Simulation summary

pyrite-type FeTe2 in Pa-3, (001) surface, 12.4 Å film | HSE06 hybrid DFT | calculated E_gap 1.37 eV [measured: bulk FeTe2 (Pnnm): band gap 0.92 eV (thermal gap)]
Ga3AlSb3As in Amm2 | r2SCAN meta-GGA | calculated E_gap 0.00 eV
Ni1 Pd2 Si4 in C2/m | DFT (PBEsol) | calculated E_gap 0.00 eV
Pt8 Sn1(110) surface in I4/mmm, slab thickness = 11.8 Å | HSE06 hybrid DFT | calculated E_gap 0.00 eV
Au1 La1 N1(100) surface in P4/nmm, slab thickness = 7.3 Å | TM | calculated E_gap 0.00 eV
Ta5Mo in P-3m1 | DFT (PBEsol) | calculated E_gap 0.00 eV
Ag2 O4 P1(001) surface in Fddd, slab thickness = 5.9 Å | DFT (PBEsol) | calculated E_gap 0.00 eV
Pt3 Ru2(10-11) surface in R-3m, slab thickness = 4.7 Å | HSEsol | calculated E_gap 0.00 eV
Y4HfRh5 in P4/mmm, (110) surface, 4.7 Å film | HSE06 hybrid DFT | calculated E_gap 0.00 eV
Fe2Pd3Au in P4/mmm, (110) surface, 3.9 Å film | HSE06 hybrid DFT | calculated E_gap 0.00 eV
Na1 Sm1 Te2(11-20) surface in R-3m, slab thickness = 4.5 Å | HSE06 hybrid DFT (remark: doubtful) | calculated E_gap 1.01 eV
Si in Ia-3, (110) surface, 7.0 Å film, hydrogen-capped | DFT (PBEsol) | calculated E_gap 0.99 eV [measured: bulk Si (Ia-3): band gap 0.03 eV (far-infrared transmission)]
Cd4 Se1 Te4 Zn1(010) surface in Cm, slab thickness = 4.5 Å | HSE06 hybrid DFT | calculated E_gap 2.81 eV
CrRh2Te4 in C2/m, (110) surface, 7.5 Å film | DFT (PBEsol) | calculated E_gap 0.00 eV
As4 Ga2 In3 P1(010) surface in Cm, slab thickness = 8.3 Å | HSE06 hybrid DFT | calculated E_gap 1.73 eV
Ge3 Pt6 Si1(010) surface in Amm2, slab thickness = 7.0 Å | DFT (PBEsol) | calculated E_gap 0.00 eV
Cd1 Sb1 Tl1(010) surface in Pnma, slab thickness = 9.9 Å | HSE06 hybrid DFT | calculated E_gap 0.78 eV
Bi1 Br6 Cs1 Li2(11-20) surface in R-3, slab thickness = 3.5 Å | HSE06 hybrid DFT | calculated E_gap 2.08 eV
In1 S1 in R-3m, two-dimensional structure, thickness of 3 layers | r2SCAN+D3(BJ) | calculated E_gap 1.54 eV [measured: bulk In1 S1 (orthorhombic, Pnnm): band gap 2.11 eV (single crystal, 10 K, optical absorption)]
Ga5 P1 Sb4 in Imm2 | HSE06 hybrid DFT | calculated E_gap 0.72 eV
Ir1 Mg1 P1(010) surface in P2₁/c, slab thickness = 7.7 Å | HSE06 hybrid DFT | calculated E_gap 0.00 eV
Fr1 Lu1 S2(11-20) surface in R-3m, slab thickness = 6.0 Å | sX-LDA | calculated E_gap 2.01 eV
S1 Sc1(11-20) surface in P6₃/mmc, slab thickness = 9.0 Å | HSE06 hybrid DFT | calculated E_gap 0.00 eV [measured: bulk S1 Sc1 (Fm-3m): band gap 0 eV (a metal, no gap)]
F2 O6 Sc1 Se2 Y1 in Pm | HSE06 hybrid DFT | calculated E_gap 5.33 eV
BaSrSnBiO6 in F-43m | HSE06 hybrid DFT | calculated E_gap 0.00 eV
Al5 Cu1 Rh6 in Cmmm | r2SCAN+D3(BJ)-ATM | calculated E_gap 0.00 eV
Al3 As4 Ga2 P1 in R3m | r2SCAN meta-GGA | calculated E_gap 1.60 eV
AgSnSb in P3m1 | HSE06 hybrid DFT | calculated E_gap 0.00 eV
Ca2 Ir2 Ni1 in Immm | HSE06 hybrid DFT | calculated E_gap 0.00 eV
Hg3 Te4 Zn1(100) surface in I-42m, slab thickness = 9.6 Å | r2SCAN+D3(BJ)-ATM | calculated E_gap 1.34 eV
Gd2 S3(001) surface in Pnma, slab thickness = 7.5 Å | HSE06 hybrid DFT | calculated E_gap 2.42 eV [measured: bulk Gd2 S3 (phase not stated): band gap 2.55 eV]
S3 Se1 Zr2 in C2/m | HSE06+D3 | calculated E_gap 1.41 eV